We ran HSE06 on Te at the S position (TeS) in alpha-yttrium sulfide fluoride (1 of 8 replaced) and found that its calculated largest energy gap near the Fermi level is 1.925 eV and its calculated energy separation between the highest filled and lowest empty states is 1.925 eV.
We ran HISS on the (100) face of rubidium copper trichloride (RbCuCl₃) (I4/mmm) (thickness t = 10.2 Å) and found that its calculated band gap is 0.54 eV.
We ran r2SCAN on CuGeZr(001) surface (Pnma) (thickness t = 7.3 Å) and found that its E_vac − EF is 3.40 eV.
When In₂Pd₂RhSnY₃ (Amm2) is calculated with HSE12s, the near-Fermi-level density of states (DOS, window half-width ≈ 0.2 eV) is 0.557 states/eV per atom.
We ran HSE06 on a neutral Y-on-Zr antisite (YZr) in Cu₉YZr₂ (R3̄m) (36 atoms/cell) and found that its near-Fermi-level density of states (DOS, window half-width ≈ 0.4 eV) is 0.526 states/eV per atom.
We ran r2SCAN on Sn2GeSi5 (P3m1) and found that its unit-cell edge length a is 4.051 Å and its cell parameter along the c axis is 26.86 Å.
When the (010) surface of Li2TaO3 (C2/m) (8.8 Å film) is calculated with TASK, the electron affinity (EA) is 1.82 eV.
When a neutral missing Ca atom (VCa) in CaLa₂NSb (P4/mmm) (30 atoms/cell) is calculated with PBEsol, the near-Fermi-level density of states (DOS, window half-width ≈ 0.4 eV) is 0.605 states/eV per atom.
When a neutral Al-on-Cu antisite (next to 8 Cu) in VCu5Al2 (Pmmm) (32-atom cell) is calculated with r2SCAN+rVV10, the near-Fermi-level density of states (DOS, window half-width ≈ 0.4 eV) is 0.314 states/eV per atom, the total magnetic moment per cell is 0.000 μ_B and the maximum site-projected spin moment is 1.935 μ_B.
We ran PBEsol on Al₂NP(010) surface (Cm) (thickness t = 10.4 Å) and found that its ionization potential (IP) is 5.65 eV.
When a neutral Sn-on-Se antisite (SnSe) in AgSe₃Sn₂Te (R3̄m) (pure-element reservoirs, 28-atom supercell) is calculated with r2SCAN, the formation energy is 1.07 eV.
We ran MS-PBEl on Sc at the Ca position (ScCa) (9-fold site) in AsCa₂MgSb (Cmc2₁) (1 of 12 replaced) (remark: doubtful: it includes the strain energy of another functional's geometry) and found that its substitutional energy is 1.07 eV.
We ran PBEsol on Au₂NiPd₃Zn₂ (Fmmm) and found that its net magnetization is 0.06 μB per atom.
We ran HSE06 on LaAlO3 (Imma) and found that its calculated band gap is 5.15 eV. Measurements on LaAlO3 (R-3c) find a band gap of 5.6 eV (single crystal, optical measurement).
When CoFeSi (P6̄2m) is calculated with r2SCAN+SOC, the net magnetization is 1.02 μB per atom.
We ran optB86b-vdW on a neutral native S interstitial (Sᵢ) in Mo₂S₃Te (P2/m) (pure-element reservoirs, 24-atom supercell) (remark: doubtful: it includes the strain energy of another functional's geometry) and found that its formation energy is 1.04 eV.
We ran PBEsol on Nb at the Hf position (NbHf) (site 1 of 2) in Hf₂O₉Pb₃Ti (P3m1) (1 of 4 replaced) (remark: doubtful: the moment doesn't fit the electron count, so bands are partly filled on this k-mesh) and found that its total magnetic moment per cell is 0.500 μ_B and its maximum site-projected spin moment is 0.222 μ_B.
When CaAg2GaS4 (I-42m) is calculated with r2SCAN, the calculated band gap is 0.00 eV.
We ran HSE06 on the (010) surface of Al4GaP3As2 (Cm) (5.9 Å film) and found that its ionization potential (IP) is 5.89 eV.
We ran HSE03 on wurtz-stannite Cu₂HgS₄Si and found that its calculated largest energy gap near the Fermi level is 1.491 eV and its calculated energy separation between the highest filled and lowest empty states is 1.491 eV.
When Li substituting for Al (next to 6 Al and 8 Ru) in Ru2Al3 (I4/mmm) (1 in 15) is calculated with AM05, the near-Fermi-level density of states (DOS, window half-width ≈ 0.4 eV) is 0.483 states/eV per atom.
When Pb at the Sb position (PbSb) in RuSb₃Zr₅ (P6₃/mcm) (1 of 12 replaced) is calculated with r2SCAN, the near-Fermi-level density of states (DOS, window half-width ≈ 0.4 eV) is 0.657 states/eV per atom.
We ran HSE06 on a neutral missing Y atom (VY) (6-fold site) in GaIr₄Y₄ (C2/m) (27 atoms/cell) and found that its near-Fermi-level density of states (DOS, window half-width ≈ 0.4 eV) is 0.400 states/eV per atom.
We ran BLYP on C₃Ge₇Si₆ (R3m) (remark: doubtful: it includes the strain energy of another functional's geometry) and found that its E_form is 0.48 eV atom⁻¹.
When AlGa₃InP₅(100) surface (Imm2) (thickness t = 5.9 Å) is calculated with PBEsol, the surface energy σ is 0.91 J m⁻².
We ran r2SCAN on Nb at the Mo position (NbMo) (site 2 of 2) in Ba₃MoO₆ (R3̄) (1 of 4 replaced) and found that its total magnetic moment per cell is 1 μ_B and its maximum site-projected spin moment is 0.114 μ_B.
When the (100) surface of Ba2VS4 (I4/mmm) (11.5 Å film) is calculated with PBEsol, the near-Fermi-level density of states (DOS, window half-width ≈ 0.2 eV) is 0.355 states/eV per atom, the degree of spin polarisation around EF is 74.43 % and the maximum site-projected spin moment is 1.135 μ_B.
We ran HSEsol on VPd2Ag (P4/mmm) and found that its near-Fermi-level density of states (DOS, window half-width ≈ 0.4 eV) is 0.603 states/eV per atom.
When a neutral Mg vacancy (site 2 of 2) in Mg2Cd3ZnSe6 (Cm) (36-atom cell) is calculated with r2SCAN+D4 (remark: doubtful: the moment doesn't fit the electron count, so bands are partly filled on this k-mesh), the total magnetic moment per cell is 1.413 μ_B and the maximum site-projected spin moment is 0.196 μ_B.
When GeO₈Si₂Sn (P4̄) is calculated with PBEsol, the calculated largest energy gap near the Fermi level is 3.746 eV and the calculated energy separation between the highest filled and lowest empty states is 3.746 eV.
We ran HSE06 on Mn at the Ge position (MnGe) in hexagonal germanium oxide (1 of 9 replaced) and found that its substitutional energy is 1.80 eV.
When In₂SnTi₅(100) surface (I4/mmm) (thickness t = 10.3 Å) is calculated with HISS, the E_vac − EF is 4.30 eV.